Task: estimate the PBEsol result for AlWMo(100) surface in I4mm (d_slab = 6.5 Å).
Answer: calculated band gap 0.00 eV

Q: What does PBE give for Si-site Al (Al_Si) (site 2 of 4) in MoSi2C3 in P3m1 (sublattice concentration 1/16)?
A: The substitutional energy is 0.86 eV.

Q: What does SevenNet-l3i5 (machine-learned potential) give for the (100) surface of LaNi2P2 in I4/mmm (7.9 Å film)?
A: The surface energy γ is 0.89 J m⁻².

Q: What does EAM (force field) give for Zr4AlPb in P-6m2?
A: The shear modulus (VRH average) is 11.47 GPa, the aggregate Young's modulus Y (VRH) is 33.19 GPa, the elastic stiffness coefficient c11 is 126.7 GPa, the elastic stiffness coefficient c12 is 110.2 GPa, the elastic stiffness coefficient c13 is 72.94 GPa and the elastic stiffness coefficient c33 is 164.3 GPa.

Q: What does LDA give for a neutral missing C atom (v_C) (next to 6 Zr) in Zr3TiC4 in Pm-3m (32-atom cell, chemical potentials of the pure elements) (remark: doubtful: it includes the strain energy of another functional's geometry)?
A: The defect formation enthalpy ΔH_f is 1.25 eV.

Q: What does HSE06@PBE give for NaSbO2(110) surface in C2/c (d_slab = 9.2 Å)?
A: The IP is 4.74 eV.

Task: estimate the r²SCAN result for RuNiCu in I4mm.
Answer: calculated band gap 0.00 eV

Task: estimate the PBEsol result for HfMn2 in P63/mmc (remark: doubtful: a missing or small moment may come from starting with too little spin, or none).
Answer: N(E) within ~0.4 eV of E_F 1.321 states/eV per atom

Q: What does LDA give for Al-site Ge (Ge_Al) in TlAlF4 in I4/mcm (sublattice concentration 1/4) (remark: doubtful: it includes the strain energy of another functional's geometry)?
A: The substitutional energy is 6.80 eV.

Task: estimate the PBE result for Mg5ZnO6 in P31m.
Answer: cell volume per atom 12.2 A^3/atom

Q: What does PET-OMat-S (machine-learned potential) give for CeRu2Si2(100) surface in I4/mmm (d_slab = 4.2 Å)?
A: The surface energy γ is 1.87 J m⁻².

Task: estimate the PBE+D3(BJ) result for the (100) surface of ε-Ag3Sn in Pmmn (9.8 Å film) (remark: doubtful: it includes the strain energy of another functional's geometry).
Answer: surface energy γ 1.05 J m⁻²

Q: What does PET-OMat-S (machine-learned potential) give for WMoGe2Si2(010) surface in Cm (d_slab = 9.8 Å)?
A: The surface energy γ is 2.13 J m⁻².

Q: What does PBEsol give for Pb substituting for In in InAl3O6 in R3 (1 in 4)?
A: The net spin magnetic moment per cell is 0.926 Bohr magnetons and the largest local magnetic moment (spin contribution) is 0.239 Bohr magnetons.

Task: estimate the PBEsol+D3 result for Mg-site Ag (Ag_Mg) (6-fold site) in Mg3Sb2 in P-3m1 (-1.5% biaxial strain in the (0001) plane, 1/27 doping) (remark: doubtful).
Answer: net spin magnetic moment per cell 0.500 Bohr magnetons and largest local magnetic moment (spin contribution) 0.056 Bohr magnetons

Task: estimate the r2SCAN+D3(BJ) result for fcc Ca.
Answer: cell volume per atom 42.2 A^3/atom
Measurements on it find a volume of 43.34 Å³/atom (diffraction).

Task: estimate the PBE result for In2AlGaO6 in R3 (remark: doubtful: it includes the strain energy of another functional's geometry).
Answer: E_mix (ref. InGaO3 and InAlO3, both R3c) 3.211 meV/atom

Task: estimate the r²SCAN result for TaNb3N4(100) surface in Imm2 (d_slab = 7.4 Å).
Answer: E_vac − E_F 3.99 eV

Task: estimate the r²SCAN result for S-site Br (Br_S) in a sheet of WS2 (sublattice concentration 1/24).
Answer: lattice parameter along the a axis 3.198 angstrom, thickness between the outermost atoms 3.401 angstrom, average distance from the impurity site to the 3 nearest atoms 2.646 angstrom and relative change in area per atom 0.977 %

Q: What does RPBE give for diamond-cubic Ge(110) surface (H-terminated 6.0 Å slab)?
A: The surface energy referenced to the bulk and molecular H2 is 0.350 J m⁻².

Task: estimate the MS2 result for NaAlGe(100) surface in P4/nmm (d_slab = 10.5 Å).
Answer: E_vac − E_F 3.53 eV

Task: estimate the LDA result for body-centered cubic Au(111) surface (d_slab = 12.4 Å).
Answer: N(E) within ~0.2 eV of E_F 0.258 states/eV per atom

Task: estimate the PBEsol result for ScInAlGaO6 in R3.
Answer: elastic-constant Debye temperature T_D 610.4 K

Task: estimate the PBEsol result for Ga2AsP(010) surface in Cm (d_slab = 11.7 Å).
Answer: average nearest-neighbor distance ⟨d_NN⟩ 2.356 angstrom, slab thickness between the outermost nuclei 10.35 angstrom and separation of the closest pair of atoms 2.296 angstrom

Task: estimate the PBE result for Pb4Se3S in Pm-3m.
Answer: elastic-constant Debye temperature T_D 200.4 K

Task: estimate the r²SCAN result for Nb-site Mo (Mo_Nb) in SbNbS4 in P-6m2 (sublattice concentration 1/4) (remark: doubtful: it includes the strain energy of another functional's geometry).
Answer: substitutional energy 0.94 eV

Q: What does LAK give for an atomically thin sheet of tetragonal BiOI in P4/nmm (thickness of 2 layers)?
A: The IP is 6.57 eV.

Q: What does PBE give for tetragonal Heusler FeRh2Sb(100) surface (d_slab = 4.0 Å)?
A: The magnetization M is 0.91 μB/atom.

Task: estimate the LDA result for an atomically thin sheet of Hf2VS4Se2 in Cm (thickness of 2 layers).
Answer: magnetization M 0.12 μB/atom

Q: What does PBE give for the (010) surface of CoNiCu in Imm2 (3.6 Å film)?
A: The magnetization M is 0.84 μB/atom.

Task: estimate the PBE result for a neutral Ge-on-Ga antisite (next to 9 Ga and 3 Ge) in Ga3Ge2 in R-3m (35-atom cell).
Answer: mean outward NN displacement Δr around the defect -0.002 angstrom and largest atomic shift in the host crystal 0.042 angstrom

Q: What does PBEsol give for CoPd2Ni in R3m?
A: The N(E) within ~0.4 eV of E_F is 1.304 states/eV per atom, the spin polarization near the Fermi level is -61.15 % and the largest local magnetic moment (spin contribution) is 1.988 Bohr magnetons.